Computed values

* FeCo4Mn (space group P6/mmm, No. 191), +2.4% uniaxial strain along [0001], other dimensions held: PBEsol (remark: doubtful) mean nearest-neighbour distance 2.329 angstrom, d_min(Mn–first shell) 2.479 angstrom, longest Mn bond length in the first coordination shell 2.587 angstrom
* Rb2SiCl6 (space group Fm-3m): PBEsol formation energy -1.61 eV/atom
* Al2CO (aluminum monoxycarbide) (space group R-3m, No. 166), +1% biaxial strain in the (11-20) plane: MACE-MPA-0 (machine-learned potential) (remark: without LO-TO splitting) top zone-centre optical mode 651 cm⁻¹
* Ti2MoAlN2 (space group Imm2, No. 44), at 4 GPa: r2SCAN average volume per atom 11.8 Å³/atom
* CdV2Te4 (space group C2/m, No. 12): MACE-MPA-0 (machine-learned potential) (remark: without LO-TO splitting) top zone-centre optical mode 215 cm⁻¹
* InVO4 (indium vanadate) (space group F-43m, No. 216): HSE06 formation energy -2.03 eV/atom
* Zn2Ga2O5 (space group R3m): HSE12 calculated band gap 3.58 eV
* HgZnSn2Sb4 (space group I-4, No. 82), +3% shear strain between [110] and [001]: PBEsol calculated band gap 0.00 eV
* TaNbAsP (space group Pc, No. 7): r2SCAN lowest optical phonon frequency at Γ (imaginary shown as negative) 118.6 cm⁻¹
* Y2Ir2In (space group Immm, No. 71): SCAN+rVV10 average volume per atom 21.0 Å³/atom
* Li3ScBi2 (space group P-3m1, No. 164): PBEsol bulk modulus 43 GPa
* Ca2MgSbBi (space group Cmc21, No. 36): MS-B86bl (remark: doubtful: it includes the strain energy of another functional's geometry) formation energy -0.81 eV/atom
* WAl (space group P4/nmm, No. 129), on the lattice of WSi: PBEsol electronic DOS in a window of about ±0.2 eV centered on the Fermi energy 0.488 states/eV per atom, mean Fermi velocity ⟨vF⟩ 4.509 10⁵ m/s
* In3Al2P5 (space group R3m, No. 160): PBEsol hole effective mass (harmonic mean over directions) 0.236 m_e, Voigt–Reuss–Hill shear modulus 36.49 GPa, isotropic Young's modulus in the Voigt–Reuss–Hill (VRH) scheme 93.98 GPa, elastic tensor component C11 129.1 GPa, elastic tensor component C12 49.25 GPa
* Sn2Ge3S2Se3 (space group R3m), -0.75% uniaxial strain along [0001]: HSEsol average volume per atom 22.8 Å³/atom
* Mn5SSe3Te (space group R3m): PBEsol (remark: not the ground state) average volume per atom 24.5 Å³/atom
* Pt9Al2In (space group P-3m1, No. 164): r2SCAN electronic DOS in a window of about ±0.4 eV centered on the Fermi energy 0.605 states/eV per atom, Voigt–Reuss–Hill shear modulus 85.12 GPa, isotropic Young's modulus in the Voigt–Reuss–Hill (VRH) scheme 228.2 GPa, elastic tensor component C11 361.3 GPa, elastic tensor component C12 180.2 GPa, elastic tensor component C13 169.8 GPa
* Co2GaGe2 (space group P-3m1, No. 164): HSE06 bulk modulus 158 GPa
* Cd2PtAg (space group P4/mmm, No. 123): r2SCAN electronic DOS in a window of about ±0.2 eV centered on the Fermi energy 0.322 states/eV per atom, direction-averaged Drude plasma frequency 7.529 eV, unscreened plasma energy in the basal plane 8.310 eV, intraband plasma frequency ωp (E ∥ c) 5.653 eV, direction-averaged ρλ 10.40 10⁻¹⁶ Ω m², basal-plane resistivity scaling figure of merit (ρ0λ) 8.786 10⁻¹⁶ Ω m²
* chalcopyrite-type CuPN2, +2.4% uniaxial strain along [001]: AM05 average volume per atom 9.6 Å³/atom
* MnCo2Ge (space group Fm-3m), +1.6% uniaxial strain along [111], other dimensions held: OFR2 net spin moment 1.25 μ_B/atom [experiment: unstrained MnCo2Ge (Fm-3m): saturation moment per atom = 1.25 μB (polycrystal, 4.2 K, magnetisation at 70 kOe)]
* GeTe2 (germanium ditelluride) (space group Pbcn, No. 60): LDA average volume per atom 28.9 Å³/atom
* In3AlN4 (space group R3m): MACE-MPA-0 (machine-learned potential) lowest optical phonon frequency at Γ (imaginary shown as negative) 62.77 cm⁻¹
* CrNb (space group Pm-3m, No. 221): PBEsol (remark: without LO-TO splitting) top zone-centre optical mode 279 cm⁻¹